First-principles data

[DFT (PBEsol)] bismuth antimonide in P2/m: V/N = 32.5 Å³ per atom
[DFT (PBE)] copper in Fm-3m: V/N = 12.0 Å³ per atom [observed: volume = 11.81 Å³/atom (diffraction)]
[DFT (r2SCAN)] Ta6AlGeC4 in P-6m2: formation energy from the elements = -0.63 eV per atom
[PET-MAD-S 1.6 (machine-learned potential)] ordered Si0.25Ge0.75 in P-4m2, -3% (001) biaxial strain: strain energy Es = 15.34 meV per atom, ⟨σ∥⟩ (tension positive) = -3.922 GPa
[DFT (PBE)] Mg2AsCl in R3m, P = 2 GPa: unit cell dimension a = 4.351 Å, c = 18.52 Å, D_calc = 2.608 g/cm³, average nearest-neighbor distance = 2.521 Å, mean Cl-site bond distance (CN = 4) = 2.654 Å
[DFT (PBE)] Zn3SSeTe in P3m1, +0.75% (0001) biaxial strain: V/N = 24.6 Å³ per atom
[rigid-ion Morse (force field)] gamma-dicalcium silicate, -2% (100) biaxial strain: V/N = 13.6 Å³ per atom [observed: unstrained Ca2SiO4 (Pnma): volume = 14.02 Å³/atom (diffraction)]
[DFT (LDA)] MoVS4 in P-6m2, +3% (0001) biaxial strain: total magnetic moment per atom = 0.05 μ_B/atom
[PET-OMat-S (machine-learned potential)] NdRh3C in Pm-3m, +1.5% biaxial strain in the (001) plane, other dimensions held: strain energy Es = 8.198 meV per atom, ⟨σ∥⟩ (tension positive) = 5.456 GPa
[WC] ordered PdGe0.5Si0.5 in Pmm2 (remark: doubtful: it includes the strain energy of another functional's geometry): formation energy from the elements = -0.32 eV per atom
[DFT (PBEsol)] ordered Ba0.5Sr0.5TiO3 in Fm-3m, under uniaxial strain of -3% in the [111] direction: electron band mass = 0.53 mₑ
[DFT (PBE)] Y2MgZrO6 in P2_1/c, lattice fixed to that of Y2CdZrO6: hole effective mass (harmonic mean over directions) = 1.364 mₑ